{"formula": "PtTeCl2", "case": "neutral Pt vacancy in a sheet, 32-atom cell", "xc": "r2SCAN", "remark": "doubtful", "ionization energy [eV]": 6.60}
{"formula": "orthorhombic La6Ni4N6SbP3", "sg": "Amm2, no. 38", "xc": "r2SCAN", "mean distance from Sb to its nearest neighbour [Å]": 2.068}
{"formula": "trigonal sodium calcium yttrium fluoride NaCaYF6", "sg": "P3, no. 143", "case": "neutral F vacancy (next to 1 Ca, 8 F, 1 Na and 2 Y), 27-atom cell", "xc": "AM05", "theoretical widest gap near the Fermi level [eV]": 5.366, "theoretical gap between filled and empty levels [eV]": 1.050}
{"formula": "trigonal Mg3Y3RhAgCu", "sg": "P3, no. 143", "case": "neutral Mg vacancy, 27-atom cell, from the pure elements", "xc": "BLYP", "remark": "doubtful: it includes the strain energy of another functional's geometry", "formation energy [eV]": 1.12}
{"formula": "silver hafnium chloride Ag2HfCl6", "case": "Pb dopant on an Ag site in a sheet, 1 in 8", "xc": "r2SCAN", "remark": "doubtful: the moment doesn't fit the electron count, so bands are partly filled on this k-mesh", "net spin moment of the cell [μB]": 0.500, "largest spin moment on one atom [μB]": 0.069}
{"formula": "tetragonal cesium sodium iron bromide Cs2NaFeBr6", "sg": "I4/mmm, no. 139", "case": "neutral Br vacancy, 30-atom cell, from the pure elements", "xc": "PET-OMat-S (machine-learned potential)", "remark": "not the ground state", "formation energy [eV]": 0.79}
{"formula": "tetragonal yttrium chromium oxide YCrO4", "sg": "I41/amd, no. 141", "xc": "r2SCAN", "volume [Å³ per atom]": 13.3, "measured": "volume = 13.17 Å³/atom (diffraction)"}
{"formula": "monoclinic thallium gold oxide TlAu3O6", "sg": "C2/m, no. 12", "xc": "HSE06+D3", "theoretical band gap [eV]": 2.59}
{"formula": "cubic calcium gallium nitride Ca3GaN", "sg": "Pm-3m, no. 221", "xc": "EV93", "density of states within about 0.4 eV of the Fermi level [states/eV per atom]": 0.671}
{"formula": "orthorhombic La-Pd-Au compound LaPd2Au", "sg": "Pmma, no. 51", "xc": "r2SCAN-L", "density of states within about 0.4 eV of the Fermi level [states/eV per atom]": 0.388}
{"formula": "KN2O2SF5", "sg": "P21/m", "xc": "evGW0@r2SCAN", "theoretical widest gap near the Fermi level [eV]": 8.194, "theoretical gap between filled and empty levels [eV]": 8.194}
{"formula": "hexagonal Li6AsSb(11-20) surface", "sg": "P-6m2, no. 187", "case": "9.0 Å film", "xc": "SevenNet-0 (machine-learned potential)", "surface energy [J/m²]": 0.46}